DFT results

* Zn₅In₂Te₈ (space group I4̄m2): G0W0 with spin-orbit coupling calculated energy band gap 1.51 eV
* RbNaPbO₃ (space group P2₁/m): DD-r2SCANH with spin-orbit coupling calculated energy band gap 3.49 eV
* ordered In₀.₅Al₀.₅Sb (space group I4̄2d): r2SCAN+rVV10 calculated energy band gap 1.09 eV
* SrBiMnFeO₆ (space group R3): HSE06 calculated energy band gap 2.95 eV
* Sr3Nb5O15 (space group P4/mbm): r2SCAN calculated energy band gap 0.00 eV
* LiCdAs (space group P4/nmm): HSE06 calculated energy band gap 0.63 eV
* Mn2VAl (space group Fm-3m): r2SCAN calculated energy band gap 0.00 eV
* DyPdIn (space group P6̄2m): HSE06 (remark: 4f levels left out) calculated energy band gap 0.00 eV
* β-V2O5 (space group P21/m): HSE06 calculated energy band gap 2.89 eV [measured: V2O5 (Pmmn): band gap = 2.23 eV]
* Ho₃Ga₅O₁₂ (space group Ia3̄d): HSE06 (remark: 4f levels left out) calculated energy band gap 5.31 eV
* NaBaPS₄ (space group P2₁/m): HSE06 calculated energy band gap 3.39 eV
* Ba₃Sr₄O₇ (space group R3̄m): HSE06 calculated energy band gap 4.05 eV
* LiSm₂OsO₆ (space group P2₁/c): r2SCAN (remark: 4f levels left out) calculated energy band gap 1.30 eV
* La5Sb3 (space group P63/mcm): r2SCAN calculated energy band gap 0.00 eV
* antifluorite Sr₂Si: r2SCAN calculated energy band gap 0.54 eV
* CrVS₃ (space group P1̄): r2SCAN calculated energy band gap 0.00 eV
* MgAu₂SnS₄ (space group P2): HSE06 calculated energy band gap 2.18 eV
* MgSb2Se4 (space group Cmc21): HSE06 calculated energy band gap 1.64 eV
* Cd4ZnO5 (space group Cmc21): HSE06 calculated energy band gap 1.29 eV [measured: Cd0.8Zn0.2O (alloy, Fm-3m): optical gap = 2.52 eV (film, Optical gap)]
* MgSnF₆ (space group R3̄): r2SCAN calculated energy band gap 6.32 eV
* Mg4PdPt (space group I422): r2SCAN calculated energy band gap 0.00 eV
* NiPdGe (space group P4/nmm): r2SCAN calculated energy band gap 0.00 eV
* Pt₂S₃ (space group Pmmn): rev-vdW-DF2 calculated energy band gap 0.00 eV
* KLiTiF6 (space group Pnma): r2SCAN calculated energy band gap 5.25 eV